When galena (PbS) (Fm-3m) is calculated with GGA-PBEsol, the calculated smallest direct gap is 0.198 eV. Experiment gives it a smallest direct gap of 0.41 eV (rocksalt, 300 K, direct).

When SnGe2STe2 (Cm) (+2% uniaxial strain along [010]) is calculated with MACE-MPA-0 (machine-learned potential), the volume is 28.1 Å³/atom.

When Li4BiH4 (I4/m) is calculated with GGA-PBEsol, the formation energy is -0.18 eV/atom.

When Mg6SSe4Te (P3m1) is calculated with HSE03, the calculated smallest direct gap is 2.183 eV.

When Li2MnAg2Ge3 (Pn-3m) is calculated with GGA-PBE, the magnetic moment is 0.00 μB/atom.

When Hf6CN3 (Pm) is calculated with r²SCAN, the lattice constant a is 5.577 Å, the lattice constant b is 3.221 Å, the lattice constant c is 7.998 Å, the density is 13.37 g/cm³, the mean distance to the nearest neighbour is 2.266 Å and the β of the conventional cell is 103.4 °.

When HfNbTi2Si4 (Pmm2) (at 3 GPa) is calculated with GGA-PBE, the density of states within about 0.2 eV of the Fermi level is 0.570 states/eV per atom.

When TiCo2Al (P4/mmm) (-0.8% uniaxial strain along [001]) is calculated with GGA-PBEsol, the density of states within about 0.2 eV of the Fermi level is 0.668 states/eV per atom, the mean Fermi velocity is 2.928 10⁵ m/s, the energy relative to the unstrained cell is 0.619 meV/atom and the uniaxial stress, positive in tension is -2.079 GPa.

When Zn2CdO3 (Cmc2_1) (+1% biaxial strain in the (001) plane) is calculated with GGA-PBE, the volume is 13.8 Å³/atom.

We ran DFT-LDA on SnAlS2F (P4/mmm) and found that its formation energy is -1.59 eV/atom.

When antiperovskite Ca3PbO (at 3 GPa) is calculated with PET-OMAD-S (machine-learned potential), the volume is 21.0 Å³/atom. When Ca3PbO (Pm-3m) at ambient pressure is measured, the volume is 22.77 Å³/atom (diffraction).

When LiBeP (P4/nmm) is calculated with PET-OMat-S (machine-learned potential), the elastic constant C44 is 42.62 GPa, the Poisson's ratio (Hill average) is 0.192, the longitudinal speed of sound in a polycrystal is 7.742 km/s, the transverse speed of sound in a polycrystal is 4.778 km/s and the elastic Debye temperature is 667.4 K.

We ran MACE-MPA-0 (machine-learned potential) on SmPtNiSi2 (I4mm) and found that its elastic constant C44 is 52.78 GPa.

When Ge3Si3N8 (C2) (+1% biaxial strain in the (010) plane) is calculated with DFT-LDA (remark: doubtful), the hole mass (harmonic mean over directions) is 1.407 m_e.

When ThReB4 (Cmmm) (+1% biaxial strain in the (001) plane) is calculated with r²SCAN, the longest distance from Re to its first shell of neighbours is 2.744 Å and the strain normal to the (001) plane is -0.586 %.

When Ge3N4 (I-43d) (-2.4% uniaxial strain along [110]) is calculated with MACE-MPA-0 (machine-learned potential), the energy relative to the unstrained cell is 5.014 meV/atom and the uniaxial stress, positive in tension is -5.587 GPa.

When ordered TiSi0.75Ge0.25 (P2/m) (-1% biaxial strain in the (100) plane) is calculated with PBEsol+SOC, the density of states within about 0.2 eV of the Fermi level is 0.556 states/eV per atom.

We ran GGA-PBE on InGa3Al2As6 (Cm) and found that its formation energy is -0.36 eV/atom.

When CdHgZnSe3 (P3m1) is calculated with GGA-PBE, the formation energy is -0.48 eV/atom.

When InGaNAs (R3m) is calculated with HSE03, the calculated band gap is 0.00 eV.

When Pd3P2S8 (P-3m1) (-1.5% biaxial strain in the (0001) plane) is calculated with PBE0@PBE, the calculated band gap is 3.22 eV. Experiment gives unstrained Pd3P2S8 (P-3m1) a band gap of 2.2 eV.

When SrCaRu2O6 (I-42m) is calculated with GGA-PBEsol, the magnetic moment is 0.33 μB/atom.

We ran LAK on TaReS2Se2 (R3m) and found that its density of states within about 0.2 eV of the Fermi level is 0.622 states/eV per atom.

When K2CaZnF6 (P4/mmm) is calculated with PET-MAD-S 1.6 (machine-learned potential), the formation energy is -3.27 eV/atom.

When ordered Cu2Sb0.5As0.5 (P4mm) is calculated with MACE-MPA-0 (machine-learned potential), the volume is 15.5 Å³/atom.

We ran HSE06@PBE on HfSSe (P3m1) (+2% biaxial strain in the (0001) plane) and found that its calculated smallest direct gap is 2.534 eV.

When NaBSe2 (P3m1) is calculated with GGA-PBEsol, the calculated band gap is 0.00 eV.

When TiS2 (P63/mmc) is calculated with DFT-LDA, the calculated band gap is 0.00 eV. Measurements on TiS2 (CdI2 type, P-3m1) find a band gap of 0.3 eV (single crystal).

We ran PET-OMAD-S+D3(BJ) (machine-learned potential) on YGaN2 (Pmc2_1) and found that its shear modulus (Hill average) is 31.45 GPa, its Young's modulus (Hill average) is 87.70 GPa, its Poisson's ratio (Hill average) is 0.394, its longitudinal speed of sound in a polycrystal is 5.693 km/s, its transverse speed of sound in a polycrystal is 2.378 km/s and its elastic Debye temperature is 332.8 K.

When ZrSi3C2Ge2 (P3m1) is calculated with GGA-PBE, the volume is 15.1 Å³/atom.

We ran r²SCAN on Nb3Co2NiSi3 (P3m1) and found that its density of states within about 0.2 eV of the Fermi level is 0.497 states/eV per atom.

When Pb2SnHfO6 (P4/mmm) (on the lattice of Pb2SnTiO6) is calculated with BLYP, the calculated band gap is 2.77 eV.